DFT results

cubic CsRbGeF₆ in F4̄3m by HSE06@PBE => calculated minimum direct band gap 8.248 eV
α-quartz SiO₂(0001) surface in P3₂21, slab thickness = 9.1 Å by GGA-PBE => calculated minimum direct band gap 3.860 eV [experiment: bulk SiO2 (P42/mnm): optical gap = 8.75 eV (single crystal, 290 K, optical absorption threshold)]
antifluorite Mg2Ge in Fm-3m, (111) surface, 11.1 Å film by HSE06@PBE => calculated minimum direct band gap 1.231 eV [experiment: bulk Mg2Ge (antifluorite, Fm-3m): smallest direct gap = 1.64 eV (E0 transition at k = 0, tentative assignment, electroreflectance)]
cubic InN(110) surface, slab thickness = 16.1 Å by r²SCAN => calculated minimum direct band gap 0.387 eV [experiment: bulk InN (zincblende, F-43m): band gap = 0.61 eV (direct)]
cubic PbF₂(111) surface, slab thickness = 13.8 Å by HSE => calculated minimum direct band gap 5.762 eV [experiment: bulk PbF2 (cubic, Fm-3m): band gap = 5.0 eV]
rhombohedral NaSbSeTe in R3m by HSE06@PBE => calculated minimum direct band gap 1.718 eV
trigonal BaCa₂F₆(101̄0) surface in P3̄m1, slab thickness = 3.5 Å by HSE06@PBE => calculated minimum direct band gap 7.934 eV
monoclinic HfPt₃Se₈ in P2/m, two-dimensional structure, 2-layer stack by GGA-PBE => calculated minimum direct band gap 0.539 eV
Al2PAs in R3m, (11-20) surface, 9.9 Å film by HSE03 => calculated minimum direct band gap 1.669 eV
2H-GaAs by HSE06@PBE => calculated minimum direct band gap 1.213 eV [experiment: GaAs (F-43m): band gap = 1.43 eV (bulk)]
hexagonal La₂O₂S(112̄0) surface, slab thickness = 10.2 Å by r²SCAN => calculated minimum direct band gap 2.955 eV
orthorhombic Al₃As₂Sb(100) surface in Imm2, slab thickness = 8.3 Å by HSE => calculated minimum direct band gap 1.944 eV